TiMoSi4 in Amm2 | DFT-PBEsol | calculated bandgap energy: 0.0 eV
InGa3Al2N6 in Cm | WC (remark: doubtful: it includes the strain energy of another functional's geometry) | formation energy from the elements: -0.8 eV atom⁻¹
ordered W0.5Mo0.5Te2 in P-6m2, +3.6% shear strain between [1-100] and [0001] | rev-vdW-DF2 | ΔE vs. the undeformed cell: 2.085 meV per atom | shear stress: 0.701 GPa
TiW2NbC4 in Pmm2, at 15 GPa | LAK | electronic DOS in a window of about ±0.2 eV centered on the Fermi energy: 0.507 states/eV per atom
GaSe, atomically thin sheet | DFT (LDA) | electron affinity χ: 3.9 eV
Mg2GeSiN4 in Pc, at 10 GPa | DFT-PBEsol | a-axis lattice constant: 4.983 Å | unit cell dimension b: 5.285 Å | lattice parameter c: 8.141 Å | crystallographic density D_x: 4.014 g/cm³ | average nearest-neighbor distance: 1.816 Å | min. Mg–1NN distance: 2.015 Å
BaF4Hg in R-3m | DFT-PBEsol | formation energy from the elements: -2.6 eV atom⁻¹
cinnabar-type CdTe in P3221 | DFT-r2SCAN | polycrystalline shear modulus in the Voigt-Reuss-Hill approximation: 18.23 GPa | E_Hill: 48.22 GPa | elastic modulus C11: 65.47 GPa | elastic modulus C12: 29.29 GPa | elastic modulus C13: 36.35 GPa | elastic modulus C33: 74.87 GPa; vs lab value: CdTe (F-43m): shear modulus = 14.2 GPa, Young's modulus = 38.1 GPa (literature aggregate value)
HgSr in Pm-3m | PBE+D3(BJ) | electronic DOS in a window of about ±0.2 eV centered on the Fermi energy: 0.624 states/eV per atom | average electron speed at the Fermi level: 6.352 10⁵ m/s
Hf3N2 in R3m, +1.5% biaxial strain in the (0001) plane | DFT-PBE | electronic DOS in a window of about ±0.2 eV centered on the Fermi energy: 0.627 states/eV per atom | ΔE vs. the undeformed cell: 6.966 meV per atom | mean in-plane stress (negative in compression): 5.163 GPa
L10 IrMn in P4/mmm, -2.4% biaxial strain in the (110) plane | DFT-PBE | strain along the (110) plane normal: 1.767 %
LiNaO4Ta2 in P-3m1, +1.6% biaxial strain in the (0001) plane | DFT-PBEsol | ΔE vs. the undeformed cell: 8.486 meV per atom | mean in-plane stress (negative in compression): 8.129 GPa
α-Ta5Si3 in I4/mcm, started as I4/mcm | DFT-PBE (remark: doubtful: it includes the strain energy of another functional's geometry) | formation energy from the elements: -0.6 eV atom⁻¹; vs lab value: formation enthalpy = -76 kcal/mol (298 K)
GaAlP2 in P-4m2, -1% biaxial strain in the (001) plane | DFT-PBE | CBM effective mass: 0.50 m0
Bi2S3, atomically thin sheet | HSE06@PBE | electron affinity χ: 5.1 eV
La2LuO6Y in Pm | DFT-PBEsol | calculated direct gap E_g,dir: 4.072 eV
IrCo3 in Pm-3m, on the lattice of TaCo3 | AM05 | magnetization M: 1.1 μB per atom
CGe3Si2 in P3m1, -1% biaxial strain in the (0001) plane | DFT-PBE | V/N: 19 Å^3/atom
O2SnZn in Pm, at 4 GPa | r2SCAN+D3(BJ) | V/N: 14 Å^3/atom
γ-CuI, +2% biaxial strain in the (111) plane, other dimensions held | DFT-PBE | average nearest-neighbor distance: 2.672 Å | min. I–1NN distance: 2.672 Å | longest I–neighbour distance in the first coordination sphere: 2.684 Å
IIn, atomically thin sheet | DFT-PBE (remark: doubtful: it includes the strain energy of another functional's geometry) | formation energy from the elements: -0.5 eV atom⁻¹
η2-AlCu, started as C2/m | DFT-PBEsol | electronic DOS in a window of about ±0.2 eV centered on the Fermi energy: 0.204 states/eV per atom
Ag2Si2Sr in I4/mmm | PET-OMat-S (machine-learned potential) | V/N: 21 Å^3/atom; vs lab value: volume = 20.11 Å³/atom (diffraction)
InSbTe3 in R3m | PBE+D3(BJ) | V/N: 31 Å^3/atom